First-principles data

GGA-PBEsol predicts that hexagonal CuSe (ε<sub>biax</sub> = +1.6% in the (0001) plane, all other strains zero) has a calculated E<sub>g</sub> of 0.0 eV.
GFN1-xTB (tight binding) predicts that orthorhombic Ag7 Pd1 [#25] has a volume per atom of 19 A^3/atom.
GGA-PBE gives monoclinic C1 O8 Si2 Sn1 [#5] ((010)-plane biaxial strain: -1.5%) a cell length a of 6.470 angstrom, a cell parameter along the b axis of 6.579 angstrom, a c lattice constant of 7.021 angstrom, a theoretical density of 3.499 g/cm³, a mean nearest-neighbour (NN) spacing of 1.565 angstrom and a shortest Sn–neighbor distance in the first coordination shell of 1.959 angstrom.
PET-MAD-S 1.6 (machine-learned potential) predicts that hexagonal Al3 Sc2 Ta2 [#191] has a volume per atom of 18 A^3/atom.
GGA-PBEsol predicts that cubic Ga1 Ge1 V6 [#200] ((001)-plane biaxial strain: +2%) has a theoretical density of 6.910 g/cm³, a mean nearest-neighbour (NN) spacing of 2.389 angstrom, a shortest Ga–neighbor distance in the first coordination shell of 2.633 angstrom, a largest Ga–ligand distance in the first coordination shell of 2.682 angstrom and an ε<sub>zz</sub> (z normal to the (001) plane) of -2.212 %.
GGA-PBEsol gives rhombohedral ordered Sn<sub>0.5</sub>Ge<sub>0.5</sub> [#160] ((0001)-plane biaxial strain: +1.6%) an ε<sub>zz</sub> (z normal to the (0001) plane) of -0.909 %.
r²SCAN predicts that tetragonal Al4 Ba1 [#139] ((001)-plane biaxial strain: +3%) has an ε<sub>zz</sub> (z normal to the (001) plane) of -1.939 %.
GGA-PBEsol predicts that orthorhombic Hf1 O6 Pb2 Zr1 [#25] has an effective mass of electrons of 0.32 mₑ.
GGA-PBEsol predicts that trigonal Mg1 Ni2 O3 [#164] (ε<sub>biax</sub> = -3% in the (0001) plane, all other strains zero) (remark: doubtful: the gap is so narrow that the bands may be inverted) has a reciprocal of the direction-averaged inverse hole effective mass of 1.270 mₑ.
rev-vdW-DF2 predicts that trigonal Pt1 S2 Se4 Ti2 [#156] has a volume per atom of 21 A^3/atom.
PET-OMAD-S (machine-learned potential) gives monoclinic Ge2 N8 Si3 Sn1 [#6] (ε<sub>biax</sub> = +3.6% in the (001) plane, all other strains zero) an E<sub>strain</sub> of 33.28 meV/atom and a mean in-plane normal stress in the tension-positive convention of 12.15 GPa.
Experiment gives unstrained Br4 Ti1 (Pa-3) a volume of 35.67 Å³/atom (diffraction). PBE+D3(BJ) predicts that monoclinic Br4 Ti1 [#15] ((001)-plane biaxial strain: +2.4%) has a volume per atom of 30 A^3/atom.
PET-OMat-S (machine-learned potential) predicts that monoclinic Cd1 Hg1 Te5 Zn3 [#8] (+2% [001] uniaxial strain) has an E<sub>strain</sub> of 1.220 meV/atom and a σ<sub>uniaxial</sub> (tensile > 0) of 0.627 GPa.
GGA-PBEsol gives orthorhombic Al1 O3 Y1 [#62] a calculated E<sub>g</sub> of 5.7 eV.
PET-MAD-S 1.6 (machine-learned potential) predicts that monoclinic N4 Nb1 Ta1 Ti2 [#10] (shear strain of +3.6% between the [001] and [010] directions) has an E<sub>strain</sub> of 5.511 meV/atom and a shearing stress (τ) of 4.867 GPa.
GFN1-xTB (tight binding) gives cubic ordered AlP<sub>0.5</sub>As<sub>0.5</sub> [#216] a bulk modulus B of 69 GPa.
PBE+D3(BJ) gives monoclinic Br1 Cs3 I2 [#12] (remark: without LO-TO splitting) a highest phonon wavenumber at q = 0 (without LO–TO splitting) of 74 cm-1.
HSE predicts that Ge2InSbTe5 [Cm] has a calculated E<sub>g</sub>^dir of 0.629 eV.
r²SCAN gives rhombohedral H1 Li1 O6 V2 [#146] a calculated E<sub>g</sub> of 2.5 eV.
PBE+D3 gives ZnGeN2 [R-3m] an effective mass of electrons of 0.41 mₑ.
GGA-PBEsol gives trigonal Al3 As1 P2 [#156] (+0.5% [0001] uniaxial strain) a volume per atom of 21 A^3/atom.
HSE06@PBE gives monoclinic Ba1 Ca1 Hf1 O6 Zr1 [#6] (+1% [100] uniaxial strain) a calculated E<sub>g</sub>^dir of 5.587 eV.
GGA-PBEsol gives AuCu3-type ScIn<sub>3</sub> [#221] (-1.2% [111] uniaxial strain) (remark: doubtful) a density of electronic states g(E) within roughly 0.2 eV on either side of the Fermi level of 0.510 states/eV per atom and a Fermi velocity averaged over the Fermi surface of 5.718 10⁵ m/s.
PBE+D3(BJ) gives sinoite (Si<sub>2</sub>N<sub>2</sub>O) ((010)-plane biaxial strain: -1.5%) an E<sub>strain</sub> of 4.859 meV/atom and a mean in-plane normal stress in the tension-positive convention of -4.573 GPa.